Compound, Space group, System, Theory, Remark, Theoretical band gap [eV], experimental value
GaAl2As3, No. 36, "(110) slab, thickness t = 12.0 Å", DFT (LDA), -, 1.38, -
UB2O6, No. 15, "isolated sheet, 2 layers thick", HSE06+D3(BJ), -, 4.87, -
SrMg2Sb2O8, No. 147, -, sX-LDA, -, 3.89, -
Hf2N2O, No. 11, "(010) slab, thickness t = 5.1 Å", r2SCAN+rVV10, -, 1.60, -
Ba2SrIn3Sn3H3, No. 146, -, DFT-HSE06, -, 0.87, -
TaPd8, No. 139, "(100) slab, thickness t = 12.4 Å", DFT-r2SCAN, -, 0.00, -
YbRu2Si2, -, "thin film exposing the (100) face, thickness: approx. 8 Å", DFT-HSE06, -, 0.00, -
Sc3Rh2, -, "thin film exposing the (0001) face, roughly 11 Å in thickness, outermost Sc sites occupied by Hf", DFT-HSE06, -, 0.00, -
Sc2Se3, Fddd, "(010) surface, 8.0 Å film", DFT-PBEsol, -, 0.76, bulk Sc2Se3 (Fddd): band gap 2.13 eV
ZnPS3, No. 148, -, HSE06+D3, -, 3.30, "ZnPS3 (C2/m): optical gap 3.3 eV (taking the gap as direct, at room temperature, from a Tauc plot of absorption, on a single crystal)"
FePd5, -, "thin film exposing the (010) face, roughly 11 Å in thickness, outermost Pd sites occupied by Cu", DFT-HSE06, -, 0.00, -
CoCu2Al, No. 12, -, BEEF-vdW, -, 0.00, -
Sc4RuCu2Ga, No. 166, "(10-10) slab, thickness t = 6.6 Å", DFT-HSE06, -, 0.00, -
Zr2Co2Sn, -, "thin film exposing the (100) face, roughly 11 angstroms thick, using the ordered phase's crystallographic axes, outermost cobalt atoms replaced by iron", DFT-HSE06, -, 0.00, -
ordered SrPtAl1.5Ga0.5Si, No. 5, -, DFT (LDA), -, 0.00, -
CoPd2, I4/mmm, "(001) surface, 5.5 Å film", PBEsol+DMFT, -, 0.00, -
BaSO4, Pnma, "(100) surface, 8.8 Å film", optB88-vdW, -, 5.17, -
Sb6S3Se2Te4, No. 8, "isolated sheet, 1 layer thick", HSE06+D3, -, 1.03, -
Cd3HgZnS5, R3m, -, DFT-r2SCAN, -, 0.99, -
NbNiGe, No. 62, -, r2SCAN+rVV10, -, 0.00, -
Fe3Co2Ni, No. 156, "(11-20) slab, thickness t = 6.1 Å", HISS, not the ground state, 0.00, -
La2NiS, No. 63, -, HISS, -, 0.00, -
CaZnPH, No. 36, -, GW (G₀W₀@PBEsol), -, 1.67, -
Zr2Ti3Si4, No. 14, -, DFT-HSE06, -, 0.00, -